Compound  Symmetry  System  Theory  Remark  Result  experimental value
tetragonal CaSnCl4  P4/nmm, no. 129  at 4 GPa  HSE06@PBE  -  calculated band gap 3.57 eV  -
tetragonal SrNi2As2  I4/mmm, no. 139  (001)-plane biaxial strain: +3%, cell clamped out of plane  RPBE  -  calculated band gap 0.00 eV  unstrained SrNi2As2 (I4/mmm): band gap = 0 eV (a metal, no gap)
Ca2SbPO6  Fm-3m  at 4 GPa  DFT-PBE  -  lowest optical phonon at the zone centre (negative if imaginary) -211.0 cm⁻¹  -
ScInN2  P4/mmm  -  DFT-HSE06  -  calculated smallest direct gap 2.068 eV  -
monoclinic InNbP2I2  P2/m, no. 10  at 3 GPa  PBE+D3(BJ)  -  lattice constant a 5.892 Å; lattice constant b 3.678 Å; lattice constant c 6.809 Å; density 6.019 g/cm³; mean distance to the nearest neighbour 2.591 Å; shortest distance from Nb to its first shell of neighbours 2.432 Å  -
rhombohedral manganese orthotellurate  R3, no. 146  -  DFT-PBEsol  -  formation energy -1.31 eV per atom  -
elpasolite Cs2NaYBr6  Fm-3m, no. 225  -  DFT-PBE  -  volume 36.4 Å³ per atom  volume = 36.12 Å³/atom (diffraction)
rock-salt sodium bromide  Fm-3m, no. 225  (001)-plane biaxial strain: -3.6%, cell clamped out of plane  LAK  -  electron effective mass 0.33 electron masses  -
monoclinic ordered SnS1.75Se0.25  Pm, no. 6  -3% uniaxial strain parallel to [100]  DFT (LDA)  -  calculated smallest direct gap 0.542 eV  -
tetragonal TaSbO5  I4mm, no. 107  at 2.5 GPa  PET-OMAD-S (machine-learned potential)  -  volume 18.1 Å³ per atom  -
monoclinic Ge2Bi2Te5  Cm, no. 8  +3% biaxial strain parallel to (010)  DFT-PBE  -  longest distance from Bi to its first shell of neighbours 3.582 Å; strain normal to the (010) plane -0.334 %  -
trigonal SnZn2Se2Te  P-3m1, no. 164  -  SevenNet-l3i5 (machine-learned potential)  -  formation energy -0.32 eV per atom  -
rhombohedral ordered Mg0.5Zn0.5Te  R3m, no. 160  -  DFT (LDA)  -  shear modulus (Hill average) 17.10 GPa; Young's modulus (Hill average) 45.61 GPa; elastic constant C11 72.42 GPa; elastic constant C12 32.78 GPa; elastic constant C13 29.89 GPa  -
tetragonal LFP  I-4, no. 82  -  DFT-PBE  -  formation energy -1.93 eV per atom  LiFePO4 (triphylite, Pnma): formation enthalpy = -1616 kJ/mol (298 K)
trigonal ordered Hg0.5Zn0.5S  P3m1, no. 156  -0.8% biaxial strain parallel to (0001)  DFT (LDA)  -  energy relative to the unstrained cell 1.059 meV/atom; mean in-plane stress, positive in tension -0.887 GPa  -
rhombohedral Mn2Co4SnSb  R-3m, no. 166  -  DFT-PBE  -  magnetic moment 1.37 μB per atom  Co2MnSn0.5Sb0.5 (alloy, Fm-3m): saturation moment per atom = 1.315 μB (5 K, SQUID)
orthorhombic Mo2RuCuAl8  Pmm2, no. 25  -2% biaxial strain parallel to (001)  DFT-PBEsol  -  density of states within about 0.4 eV of the Fermi level 0.465 states/eV per atom; energy relative to the unstrained cell 14.52 meV/atom; mean in-plane stress, positive in tension -6.920 GPa  -
A-lanthana  -  -  PET-OMat-S+D3(BJ) (machine-learned potential)  -  elastic constant C44 59.68 GPa  -
willemite-II silicon nitride  I-43d, no. 220  -1% biaxial strain parallel to (001)  GFN1-xTB (tight binding)  -  volume 10.3 Å³ per atom  unstrained Si3N4 (P63/m): volume = 10.39 Å³/atom (200 K, diffraction)
monoclinic BaPO3  P2_1/c, no. 14  +1.5% uniaxial strain parallel to [100]  DFT-PBEsol  -  hole mass (harmonic mean over directions) 3.111 m_e; energy relative to the unstrained cell 0.436 meV/atom; uniaxial stress, positive in tension 0.588 GPa  -
tetragonal ordered PbS0.25Se0.75  P4/mmm, no. 123  -4.5% uniaxial strain parallel to [001]  DFT-r2SCAN  doubtful  energy relative to the unstrained cell 29.03 meV/atom  -
tetragonal SnH  P4_2/mmc, no. 131  -  DFT-r2SCAN  doubtful: it relaxed to a cell whose proportions differ from the given one's by over 8%  volume 16.7 Å³ per atom  -
trigonal Zr3CN2  P-3m1, no. 164  -0.75% biaxial strain parallel to (11-20)  DFT-PBEsol  -  strain normal to the (11-20) plane 0.487 %  -
cubic Ti2AlC4  Fd-3m, no. 227  at 9 GPa  PET-OMat-S (machine-learned potential)  -  volume 11.3 Å³ per atom  -
trigonal ZrSn3S4Se4  P3m1, no. 156  -  PET-MAD-S 1.6+D3(BJ) (machine-learned potential)  -  formation energy -0.79 eV per atom  -
tetragonal ordered Ta0.5Nb0.5N  P4/mmm, no. 123  -  WC  -  mean Fermi velocity 8.703 10⁵ m/s  -
trigonal ordered In0.5Ga0.5P0.375As0.625  P3m1, no. 156  -  MACE-MPA-0 (machine-learned potential)  without LO-TO splitting  highest zone-center phonon 337 cm⁻¹  -
PbBr2  Cmce  +3% biaxial strain in the (001) plane, other dimensions held  PBE0@PBE  -  calculated band gap 4.02 eV  unstrained PbBr2 (Pnma): band gap = 4.1 eV (8 K, two-photon excitation spectroscopy)
IrCo2Ni  P4/mmm  -  PET-OMat-S (machine-learned potential)  not the ground state; without LO-TO splitting  highest zone-center phonon 236 cm⁻¹  -
Li4C2PN3  Amm2  -  HSE06@PBE  -  calculated band gap 2.97 eV  -
tetragonal In2Cu  I4/mmm, no. 139  -  DFT-PBE  -  volume 21.1 Å³ per atom  -
tetragonal TlInSSe  P4/mmm, no. 123  at 2 GPa  DFT-PBEsol  -  volume 23.8 Å³ per atom  -